Q: What does GGA-PBE give for SiO2 (space group I4_1/amd) (remark: doubtful)?
A: The ΔE relative to Cm is 229.9 meV per atom.

Q: What does PBE+D3 give for SnGeSi2O8 (space group P3) ((0001) in-plane biaxial strain of +2.4%, no out-of-plane cell relaxation)?
A: The directionally averaged hole effective mass (harmonic mean) is 2.389 mₑ, the ΔE vs. the undeformed cell is 4.451 meV per atom and the average in-plane stress (tensile positive) is 1.581 GPa.

Task: estimate the GGA-PBEsol result for Ti4Sn2CN (space group P-3m1).
Answer: D(E) averaged from about 0.2 eV below to about 0.2 eV above E_F 0.596 states/eV per atom

Q: What does GGA-PBEsol give for Y2ScInN4 (space group P2/m) (remark: without LO-TO splitting)?
A: The highest optical phonon frequency at Γ is 573 cm⁻¹.

Task: estimate the PW91 result for YC2 (space group P6/mmm) (remark: doubtful).
Answer: mean magnitude of the group velocity on the Fermi surface 6.479 10⁵ m/s

Task: estimate the PET-OMAD-S+D3(BJ) (machine-learned potential) result for an isolated sheet of Al4TeSe2S (uniaxial ΔL/L_0 = +4% along the in-plane direction orthogonal to a shortest lattice vector).
Answer: ΔE vs. the undeformed cell 8.649 meV per atom and uniaxial membrane stress (negative in compression) 2.355 N/m

Task: estimate the MACE-MPA-0 (machine-learned potential) result for FeCo7 (space group Pmm2).
Answer: formation enthalpy 0.01 eV/atom

Q: What does GGA-PBE give for VNbO4 (space group Cmmm) (-2% (100) biaxial strain)?
A: The D(E) averaged from about 0.2 eV below to about 0.2 eV above E_F is 0.518 states/eV per atom, the spin polarization P close to the Fermi level is 82.09 %, the maximum local spin moment is 1.501 Bohr magnetons, the ΔE vs. the undeformed cell is 14.69 meV per atom and the average in-plane stress (tensile positive) is -10.68 GPa.

Q: What does GGA-PBEsol give for AlB2 (space group P6/mmm) (+0.75% (10-10) biaxial strain)?
A: The D(E) averaged from about 0.2 eV below to about 0.2 eV above E_F is 0.126 states/eV per atom, the ΔE vs. the undeformed cell is 1.361 meV per atom and the average in-plane stress (tensile positive) is 3.442 GPa.

Task: estimate the PBE+D3(BJ) result for HfZrS2Se2 (space group P-3m1) (-1% biaxial strain in the (0001) plane).
Answer: lowest optical phonon frequency at Γ (imaginary shown as negative) 26.58 cm⁻¹

Q: What does GGA-PBEsol give for ordered Ga0.5Al0.5Sb (space group R3m) (-1.2% (0001) biaxial strain)?
A: The cell length a is 4.291 Å, the c-axis length is 21.41 Å, the D_calc is 4.964 g/cc, the average nearest-neighbor distance is 2.640 Å, the shortest Al nearest-neighbour distance is 2.643 Å and the maximum distance from Al to its first-shell neighbors is 2.670 Å.

Q: What does SevenNet-l3i5 (machine-learned potential) give for MgCd3Zn2O6 (space group Cm)?
A: The lowest optical phonon frequency at Γ (imaginary shown as negative) is 44.05 cm⁻¹.

Task: estimate the DFT-LDA result for anatase-type SnO2 (under uniaxial strain of +3% in the [001] direction).
Answer: lowest optical phonon frequency at Γ (imaginary shown as negative) 146.5 cm⁻¹ and mean electronic dielectric constant ε_∞ 4.138
When unstrained SnO2 (P42/mnm) is measured, the electronic permittivity is 4.05 (average over crystal directions).

Task: estimate the GGA-PBEsol result for GaAlB2N4 (space group Cm) ((100) in-plane biaxial strain of -3%, no out-of-plane cell relaxation).
Answer: directionally averaged hole effective mass (harmonic mean) 0.756 mₑ, ΔE vs. the undeformed cell 33.18 meV per atom and average in-plane stress (tensile positive) -22.48 GPa

Task: estimate the GFN1-xTB (tight binding) result for GeSi7C8 (space group R3m).
Answer: average electron effective mass 0.41 mₑ

Q: What does WC give for ordered In0.25Al0.75P (space group R3m) (-0.75% (10-10) biaxial strain)?
A: The cell volume per atom is 21.7 Å³ per atom.

Q: What does GGA-PBEsol give for ordered Ta0.5Nb0.5N (space group P3m1)?
A: The cell length a is 3.136 Å, the c-axis length is 6.010 Å, the D_calc is 9.791 g/cc and the average nearest-neighbor distance is 1.968 Å.

Q: What does r²SCAN give for Co3Ir2Si10 (space group R-3m)?
A: The formation enthalpy is -0.44 eV/atom.

Q: What does PET-OMat-S (machine-learned potential) give for BiRuAl2O6 (space group R3) (remark: without LO-TO splitting)?
A: The highest optical phonon frequency at Γ is 656 cm⁻¹.

Q: What does PET-OMat-S (machine-learned potential) give for ordered Cd0.5Mg0.5S (space group P3m1)?
A: The cell volume per atom is 24.6 Å³ per atom.

Q: What does GLLB-SC give for Hf3ZrS5Se3 (space group Pm)?
A: The calculated minimum direct energy gap is 1.245 eV.

Q: What does DFT-LDA give for MoVSn2Se8 (space group P2/m) (at 4 GPa)?
A: The D(E) averaged from about 0.4 eV below to about 0.4 eV above E_F is 0.533 states/eV per atom.

Q: What does r2SCAN+rVV10 give for Cu2SeBr2 (space group Pmmm)?
A: The D(E) averaged from about 0.2 eV below to about 0.2 eV above E_F is 0.780 states/eV per atom.

Task: estimate the DFT-LDA result for ordered MoS1.5Se0.5 (space group P-6m2) (remark: doubtful: it includes the strain energy of another functional's geometry).
Answer: formation enthalpy -1.06 eV/atom

Task: estimate the GGA-PBE result for Sr2SnS4 (space group Ama2).
Answer: cell volume per atom 27.7 Å³ per atom
In the lab, it shows a volume of 26.61 Å³/atom (diffraction).

Q: What does GGA-PBE give for LuScTa2Se8 (space group Cm) (-3% (010) biaxial strain)?
A: The calculated minimum direct energy gap is 0.537 eV.

Q: What does GGA-PBEsol give for L10 NiFe (space group P4/mmm) (at 5 GPa)?
A: The net spin moment is 1.55 μB per atom.
In experiments on NiFe (alloy, Fm-3m) at ambient pressure, the saturation moment per atom is 1.64 μB (magnetic induction).

Q: What does GGA-PBEsol give for K3BrI2 (space group P4/mmm)?
A: The directionally averaged hole effective mass (harmonic mean) is 0.814 mₑ, the arithmetic mean of the Voigt and Reuss shear moduli is 6.89 GPa, the Hill Young's modulus E_H is 18.05 GPa, the C11 is 38.47 GPa and the C12 is 4.25 GPa.

Q: What does PBE+D3(BJ) give for AlB7P8 (space group P-6m2)?
A: The D_calc is 2.254 g/cc, the average nearest-neighbor distance is 1.882 Å, the cell length a is 6.590 Å, the c-axis length is 6.863 Å and the average P-site bond length (first coordination sphere) is 1.876 Å.

Q: What does MACE-MPA-0 (machine-learned potential) give for KBaZrNbO6 (space group F-43m)?
A: The compression modulus is 155 GPa.

Task: estimate the WC result for Nb3Sn (space group Pm-3m).
Answer: cell volume per atom 18.3 Å³ per atom
Measurements on Nb3Sn (Pm-3n) find a volume of 18.33 Å³/atom (diffraction).

Task: estimate the DFT-LDA result for cubic GeSe.
Answer: arithmetic mean of the Voigt and Reuss shear moduli 52.01 GPa, Hill Young's modulus E_H 125.6 GPa, C11 201.5 GPa, C12 6.74 GPa, C44 33.25 GPa and ν_VRH 0.208